Computed values

[DFT (r2SCAN)] WMoN2 (Cc), -3% biaxial strain in the (001) plane: unit-cell parameter a = 5.566 Å, unit-cell edge length b = 9.737 Å, length of lattice vector c = 5.787 Å, density ρ = 13.04 g/cc, mean NN distance = 2.143 Å, shortest N nearest-neighbour distance = 2.130 Å
[WC] CdO (F-43m), +1.5% biaxial strain in the (001) plane: min. optical phonon freq. at Γ (imag. as negative) = 316.5 1/cm
[DFT (PBE)] MoO2Br2 (molybdenum dioxydibromide), 2D sheet, isotropic in-plane strain of +0.5% (remark: doubtful): maximum distance from Mo to its first-shell neighbors = 1.752 Å
[DFT (PBEsol)] Sn2Cu5Pd (#6): E_form = -0.14 eV per atom
[r2SCAN+D3(BJ)] InS, sheet, +3% uniaxial strain along a shortest lattice vector: theoretical band gap = 2.18 eV
[r2SCAN+rVV10] VTa2NbC4 (Pmm2), -2.25% uniaxial strain along [100]: mean atomic volume = 10.6 A^3/atom
[DFT (r2SCAN)] Be4SeS3 (P-43m): density ρ = 2.905 g/cc, mean NN distance = 2.131 Å, unit-cell parameter a = 4.942 Å, average nearest-neighbor distance at the 4-coordinate Be site = 2.140 Å
[DFT (PBEsol)] rock-salt yttrium monoselenide (#225), -1% biaxial strain parallel to (001) (remark: without LO-TO splitting): ω_max(Γ) = 227 1/cm
[DFT (PBEsol)] tetragonal BaTiO3 (P4mm), +0.5% biaxial strain in the (001) plane (remark: without LO-TO splitting): ω_max(Γ) = 515 1/cm [observed: unstrained BaTiO3 (P4mm): highest zone-centre phonon = 515 cm⁻¹ (single crystal, Raman)]
[PBE+D4] Cu2NCl (#5): density of states N(E) averaged over approximately E_F ± 0.2 eV = 0.424 states/eV per atom, average Fermi velocity = 3.622 10⁵ m/s
[DFT (PBEsol)] hexagonal Laves phase Fe2Ti, +2% biaxial strain parallel to (11-20) (remark: doubtful): elastic strain energy = 9.318 meV/atom
[PET-MAD-S 1.6 (machine-learned potential)] ScHfB2 (#26): Voigt–Reuss–Hill shear modulus = 100.8 GPa, VRH-averaged elastic modulus E = 230.9 GPa, Poisson's ratio ν_H in the Hill approximation = 0.145, polycrystalline longitudinal elastic wave velocity v_l = 5.598 km s⁻¹, polycrystalline transverse sound velocity = 3.606 km s⁻¹, Debye characteristic temperature from elastic data = 499.6 K
[PBE+D3] MgZnSi2N4 (P21) (remark: doubtful): hole effective mass (harmonic mean over directions) = 1.273 m_e
[DFT (LDA)] SnPtS4 (P2/m): m_e* = 0.45 m_e
[DFT (PBE)] hcp gold, -0.8% biaxial strain parallel to (11-20): min. optical phonon freq. at Γ (imag. as negative) = 37.96 1/cm
[PBEsol+U] Hf2GeSiO8 (#119), lattice parameters set to Hf2SnSiO8 values: m_e* = 0.51 m_e
[DFT (PBE)] GaIn2Se3 (#71): mean atomic volume = 24.6 A^3/atom
[DFT (PBEsol)] NbWMo (P3m1): density of states N(E) averaged over approximately E_F ± 0.2 eV = 0.486 states/eV per atom, average Fermi velocity = 7.975 10⁵ m/s
[DFT (PBE)] AlGa3PAs3 (#8): hole effective mass (harmonic mean over directions) = 0.133 m_e
[MACE-MPA-0 (machine-learned potential)] MoW2Si6 (#21), -0.75% biaxial strain parallel to (001): mean atomic volume = 13.3 A^3/atom
[PBE+D3(BJ)] wurtzite zinc(II) selenide (#186): polycrystalline transverse sound velocity = 2.247 km s⁻¹, Debye characteristic temperature from elastic data = 264.9 K [observed: ZnSe (F-43m): transverse speed of sound = 2.46 km/s, Debye temperature = 273 K]
[DFT (PBEsol)] hexagonal diplatinum silicide, -4.5% biaxial strain parallel to (0001): density of states N(E) averaged over approximately E_F ± 0.2 eV = 0.217 states/eV per atom, elastic strain energy = 43.50 meV/atom, average in-plane stress (tensile positive) = -11.22 GPa
[PET-OMat-S (machine-learned potential)] MnRbTe2 (#119), +1.5% biaxial strain parallel to (001): mean atomic volume = 35.5 A^3/atom
[DFT (PBE)] chlorargyrite (silver(I) chloride), under uniaxial strain of +1.6% in the [001] direction: mean atomic volume = 22.1 A^3/atom [observed: unstrained AgCl (Fm-3m): volume = 21.33 Å³/atom (diffraction)]